Calculated properties

formula & space group & case & experimental value & method & calculated direct band gap [eV] \\
\hline
ε-InSe & P-6m2 & sheet, 1 layer & InSe (P-6m2): optical gap = 2.84 eV (film, 1 layer, 300 K, photoluminescence) & HSE06@PBE & 2.372 \\
alpha-dibismuth triselenide & - & two-dimensional crystal, 3-layer-thick film & Bi2Se3 (tetradymite-type, 6 quintuple layers, R-3m): optical gap = 0.5 eV (few layers, film, 6 layers, optical absorption) & GGA-PBEsol & 0.344 \\
MgO & Fm-3m & (001) surface, 6.3 Å film & bulk MgO (Fm-3m): band gap = 7.7 eV (direct, optical) & GGA-PBEsol & 3.526 \\
alpha-germanium(II) sulfide & - & two-dimensional crystal, 2-layer-thick film & bulk GeS (Pnma): smallest direct gap = 1.7 eV (single crystal, 20 K, photoreflectance) & HSE06@PBE & 2.274 \\
diarsenic triselenide (As2Se3) & R-3m & two-dimensional crystal, 2-layer-thick film & bulk As2Se3 (phase not stated): smallest direct gap = 2.2 eV (single crystal, optical absorption and photoconduction) & HSE06 & 0.918 \\
ordered Mg0.5Cd0.5Cl2 & C2/m & two-dimensional crystal, 2-layer-thick film & - & HSE06 & 5.569 \\
orthorhombic tridymite (SiO2) & C2221 & (110) surface, 13.2 Å film & bulk SiO2 (P42/mnm): optical gap = 8.75 eV (single crystal, 290 K, optical absorption threshold) & HSE06@PBE & 3.473 \\
ordered Mg0.5Cd0.5Te & R3m & (11-20) surface plane, thickness t = 4.6 Å & - & HSE06 & 3.187 \\